Calculated properties

BiCr2SbO8 in Cmmm, No. 65 by HSE06 -> ion-clamped dielectric constant 5.08, refr. index 2.25, birefringence δ 0.196, below-bandgap Fresnel reflectance 0.148, optical polarizability 18.6 Å³ per formula unit
BaP4Te2 in Pnma, No. 62 by HSE06 -> ion-clamped dielectric constant 9.19, refr. index 3.03, birefringence δ 0.498, below-bandgap Fresnel reflectance 0.254, optical polarizability 33.4 Å³ per formula unit
NdSe2 in P21/c, No. 14 by r2SCAN and r2SCAN+rVV10 -> ion-clamped dielectric constant 12.7, ionic dielectric constant ε_ion 19.3, refr. index 3.57, birefringence δ 1.167, below-bandgap Fresnel reflectance 0.316, optical polarizability 14.1 Å³ per formula unit
YAlO3 in Cmcm, No. 63 by HSE06 -> ion-clamped dielectric constant 3.17, refr. index 1.78, birefringence δ 0.002, below-bandgap Fresnel reflectance 0.079, optical polarizability 6.42 Å³ per formula unit [lab value: YAlO3 (Pnma): refractive index 1.95 (298 K, Ce-activated), size of the birefringence 0.017 (single crystal, at 589 nm); YAlO3 (orthorhombic distorted perovskite (Pbnm), Pnma): electronic permittivity 3.677 (single crystal, along a, 300 K, spectroscopic ellipsometry)]
Sr4Al6O12Se in I-43m, No. 217 by HSE06 -> ion-clamped dielectric constant 2.67, refr. index 1.63, birefringence δ 0.000, below-bandgap Fresnel reflectance 0.058, optical polarizability 34.6 Å³ per formula unit
Cu2FeGeS4 in I-42m by r2SCAN and PBEsol+U -> ion-clamped dielectric constant 10.3, ionic dielectric constant ε_ion 1.43, refr. index 3.20, birefringence δ 0.117, below-bandgap Fresnel reflectance 0.275, optical polarizability 26.6 Å³ per formula unit
Bi2TeSe2 in Immm, No. 71 by HSE06 -> ion-clamped dielectric constant 21.7, refr. index 4.66, birefringence δ 0.969, below-bandgap Fresnel reflectance 0.418, optical polarizability 34.8 Å³ per formula unit
AlSiO3 in P-31m, No. 162 by HSE06 -> ion-clamped dielectric constant 2.90, refr. index 1.70, birefringence δ 0.012, below-bandgap Fresnel reflectance 0.068, optical polarizability 4.98 Å³ per formula unit
Mg2Se3O8 in C2/c by r²SCAN -> ion-clamped dielectric constant 3.12, refr. index 1.77, birefringence δ 0.289, below-bandgap Fresnel reflectance 0.077, optical polarizability 18.6 Å³ per formula unit, ωLO,max 878 cm⁻¹
Mg2CdZn2Te5 in I-4m2, No. 119 by r2SCAN and r2SCAN+rVV10 -> ion-clamped dielectric constant 6.47, ionic dielectric constant ε_ion 2.62, refr. index 2.54, birefringence δ 0.039, below-bandgap Fresnel reflectance 0.190, optical polarizability 48.5 Å³ per formula unit
corundum-type In2S3 by HSE06 -> ion-clamped dielectric constant 7.48, refr. index 2.73, birefringence δ 0.023, below-bandgap Fresnel reflectance 0.216, optical polarizability 18.2 Å³ per formula unit [lab value: In2S3 (β, I41/amd): electronic permittivity 6.5 (300 K, n-type); In2S3 (γ, P-3m1): refractive index 3.06 (300 K, As-doped)]
AgSb2F12 in P-1 by r2SCAN+rVV10 and HSE06 -> ion-clamped dielectric constant 2.29, ionic dielectric constant ε_ion 2.49, refr. index 1.51, birefringence δ 0.091, below-bandgap Fresnel reflectance 0.042, optical polarizability 14.7 Å³ per formula unit
wurtzite-derived Zn2PN3 by r²SCAN -> ion-clamped dielectric constant 5.03, ionic dielectric constant ε_ion 5.43, refr. index 2.24, birefringence δ 0.014, below-bandgap Fresnel reflectance 0.147, optical polarizability 8.57 Å³ per formula unit
MgSc2HfS6 in R3 by HSE06 -> ion-clamped dielectric constant 6.50, refr. index 2.55, birefringence δ 0.021, below-bandgap Fresnel reflectance 0.191, optical polarizability 32.5 Å³ per formula unit
β-Li3BN2 by r²SCAN -> ion-clamped dielectric constant 3.54, ionic dielectric constant ε_ion 6.09, refr. index 1.88, birefringence δ 0.149, below-bandgap Fresnel reflectance 0.094, optical polarizability 6.09 Å³ per formula unit
Cu2Mg3(PO4)3 in C2/c, No. 15 by HSE06 -> ion-clamped dielectric constant 2.89, refr. index 1.70, birefringence δ 0.066, below-bandgap Fresnel reflectance 0.067, optical polarizability 20.0 Å³ per formula unit
CrH2P3O10·2H2O in P2/c by r2SCAN+U+rVV10 and HSE06 -> ion-clamped dielectric constant 2.49, ionic dielectric constant ε_ion 3.13, refr. index 1.58, birefringence δ 0.055, below-bandgap Fresnel reflectance 0.050, optical polarizability 17.8 Å³ per formula unit
ilmenite-type ZnTiO3 by HSE06 -> ion-clamped dielectric constant 4.76, refr. index 2.18, birefringence δ 0.197, below-bandgap Fresnel reflectance 0.138, optical polarizability 6.84 Å³ per formula unit
CaTi2SnO6 in Amm2, No. 38 by HSE06 -> ion-clamped dielectric constant 4.70, refr. index 2.17, birefringence δ 0.041, below-bandgap Fresnel reflectance 0.136, optical polarizability 16.9 Å³ per formula unit
AuGaS2 in Cc by HSE06 -> ion-clamped dielectric constant 6.38, refr. index 2.53, birefringence δ 0.168, below-bandgap Fresnel reflectance 0.187, optical polarizability 13.5 Å³ per formula unit
HgCd3Se4 in P-43m, No. 215 by r2SCAN and r2SCAN+rVV10 -> ion-clamped dielectric constant 7.79, ionic dielectric constant ε_ion 5.35, refr. index 2.79, birefringence δ 0.000, below-bandgap Fresnel reflectance 0.223, optical polarizability 37.8 Å³ per formula unit
Ba4MgSi2N6 in Fddd, No. 70 by HSE06 -> ion-clamped dielectric constant 5.06, refr. index 2.25, birefringence δ 0.067, below-bandgap Fresnel reflectance 0.148, optical polarizability 31.4 Å³ per formula unit
CdC2H3PO3·H2O in Pmn21, No. 31 by HSE06 -> ion-clamped dielectric constant 2.72, refr. index 1.65, birefringence δ 0.100, below-bandgap Fresnel reflectance 0.060, optical polarizability 11.3 Å³ per formula unit
HfGeTe4 in Cmc21, No. 36 by r2SCAN and r2SCAN+rVV10 -> ion-clamped dielectric constant 13.3, ionic dielectric constant ε_ion 3.20, refr. index 3.65, birefringence δ 0.814, below-bandgap Fresnel reflectance 0.324, optical polarizability 34.2 Å³ per formula unit
YSnF7 in P21, No. 4 by r²SCAN -> ion-clamped dielectric constant 2.16, ionic dielectric constant ε_ion 4.15, refr. index 1.47, birefringence δ 0.011, below-bandgap Fresnel reflectance 0.036, optical polarizability 8.92 Å³ per formula unit
KCu(CO3)F in Pmc21, No. 26 by HSE06 -> ion-clamped dielectric constant 2.63, refr. index 1.62, birefringence δ 0.152, below-bandgap Fresnel reflectance 0.056, optical polarizability 7.54 Å³ per formula unit
SrLa2F8 in Cm, No. 8 by HSE06 -> ion-clamped dielectric constant 2.35, refr. index 1.53, birefringence δ 0.049, below-bandgap Fresnel reflectance 0.044, optical polarizability 12.6 Å³ per formula unit
Bi3GaO6 in Cmc21, No. 36 by r²SCAN (remark: has imaginary modes) -> ion-clamped dielectric constant 5.62, refr. index 2.37, birefringence δ 0.076, below-bandgap Fresnel reflectance 0.165, optical polarizability 22.3 Å³ per formula unit, ωLO,max 680 cm⁻¹
PaCl4 in I41/amd, No. 141 by HSE06 -> ion-clamped dielectric constant 3.75, refr. index 1.94, birefringence δ 0.135, below-bandgap Fresnel reflectance 0.102, optical polarizability 15.0 Å³ per formula unit
ZnS in P3m1, No. 156 by r²SCAN -> ion-clamped dielectric constant 5.42, ionic dielectric constant ε_ion 3.08, refr. index 2.33, birefringence δ 0.005, below-bandgap Fresnel reflectance 0.159, optical polarizability 5.57 Å³ per formula unit [lab value: ZnS (sphalerite, F-43m): refractive index 2.37 (at 589 nm); ZnS (wurtzite, P63mc): size of the birefringence 0.004 (single crystal, at 1400 nm); ZnS (zincblende, F-43m): electronic permittivity 5]
BaCuO2 in R-3m by HSE06 -> ion-clamped dielectric constant 3.88, refr. index 1.97, birefringence δ 0.709, below-bandgap Fresnel reflectance 0.107, optical polarizability 10.3 Å³ per formula unit
Mg2AlTaN4 in Pmn21, No. 31 by HSE06 -> ion-clamped dielectric constant 4.62, refr. index 2.15, birefringence δ 0.126, below-bandgap Fresnel reflectance 0.133, optical polarizability 12.9 Å³ per formula unit